Computed values

DFT-PBEsol run on magnesium tantalum oxide (Mg2Ta2O7) (P-1), (010) surface, slab thickness = 15.4 Å finished: calculated band gap Eg = 3.94 eV
HISS run on CmAs(001) surface (Fm-3m), slab thickness = 11.6 Å finished: calculated band gap Eg = 0.00 eV
hybrid DFT (HSE06) run on Hf5CN4(100) surface (C2/m), slab thickness = 4.6 Å finished: calculated band gap Eg = 0.00 eV
hybrid DFT (HSE06) run on HfGeO4 (P4/nbm) finished: calculated band gap Eg = 5.89 eV
hybrid DFT (HSE06) run on Ba2CuZn (P63/mmc), (10-10) surface, 3.9 Å film finished: calculated band gap Eg = 0.00 eV
hybrid DFT (HSE06) run on Ti-Al compound Ti2Al (P-62m), (10-10) surface, slab thickness = 13.0 Å finished: calculated band gap Eg = 0.00 eV
r2SCAN+D3(BJ)-ATM run on Ti2GeO6 (P42/mnm) finished: calculated band gap Eg = 1.77 eV
HSE12s run on yttrium scandium zirconium antimonide (YSc2ZrSb2) (I4mm), (100) surface, slab thickness = 8.3 Å finished: calculated band gap Eg = 0.00 eV
hybrid DFT (HSE06) run on TaNb3Se3S3 (Pm) finished: calculated band gap Eg = 0.00 eV
hybrid DFT (HSE06) run on SrRhO6At (P312) finished: calculated band gap Eg = 1.90 eV
TM run on tungsten titanium carbide (WTiC2) (P31m), (10-10) surface, slab thickness = 14.8 Å finished: calculated band gap Eg = 0.00 eV
DFT-PBEsol run on Mg-Hf-Ir compound MgHf5Ir6 (Immm) finished: calculated band gap Eg = 0.00 eV
DFT-PBEsol run on mercury zinc cadmium sulfide (HgZnCd2S4) (Amm2) finished: calculated band gap Eg = 0.63 eV
HSE03 run on InAl2As2Sb (I-4m2), (100) surface, 4.2 Å film finished: calculated band gap Eg = 1.92 eV
hybrid DFT (HSE06) run on indium gallium aluminum telluride (In2GaAlTe4) (C2), (100) surface, slab thickness = 17.6 Å finished: calculated band gap Eg = 1.30 eV
hybrid DFT (HSE06) run on MgRh3In2 (P-3m1), (10-10) surface, 11.6 Å film finished: calculated band gap Eg = 0.00 eV
hybrid DFT (HSE06) run on Rh-Pd compound RhPd4 (R-3m), (10-11) surface, slab thickness = 7.1 Å finished: calculated band gap Eg = 0.00 eV
hybrid DFT (HSE06) run on hafnium phosphide (Hf3P) (I-4) finished: calculated band gap Eg = 0.00 eV
DFT (r2SCAN) run on mercury selenide (HgSe) (Cmc21) finished: calculated band gap Eg = 0.00 eV; vs expt.: HgSe (F-43m): band gap = 0.0 eV (zero-gap material)
DFT (r2SCAN) run on indium aluminum phosphide (In3Al2P5) (C2), (100) surface, slab thickness = 18.1 Å finished: calculated band gap Eg = 0.75 eV; vs expt.: In3Al2P5 (alloy, P63mc): band gap = 2.23 eV (nanostructure, 300 K, photoluminescence)
DFT-PBEsol run on Sr2GeO4 (P21/c) finished: calculated band gap Eg = 3.76 eV
DFT (r2SCAN) run on Hf-Zn-Sn compound Hf6ZnSn2, (10-10) film, about 13 Å thick, orientation given in the ordered crystal's axes, with lead in place of the outermost tin finished: calculated band gap Eg = 0.00 eV
DFT (LDA) run on Rb2TeBr6(101) surface (I4/m), slab thickness = 18.6 Å finished: calculated band gap Eg = 2.18 eV; vs expt.: bulk Rb2TeBr6 (Fm-3m): optical gap = 2.0 eV (300 K, diffuse reflectance)
hybrid DFT (HSE06) run on barium scandium phosphide (BaScP) (P4/nmm), (101) surface, slab thickness = 7.8 Å finished: calculated band gap Eg = 0.00 eV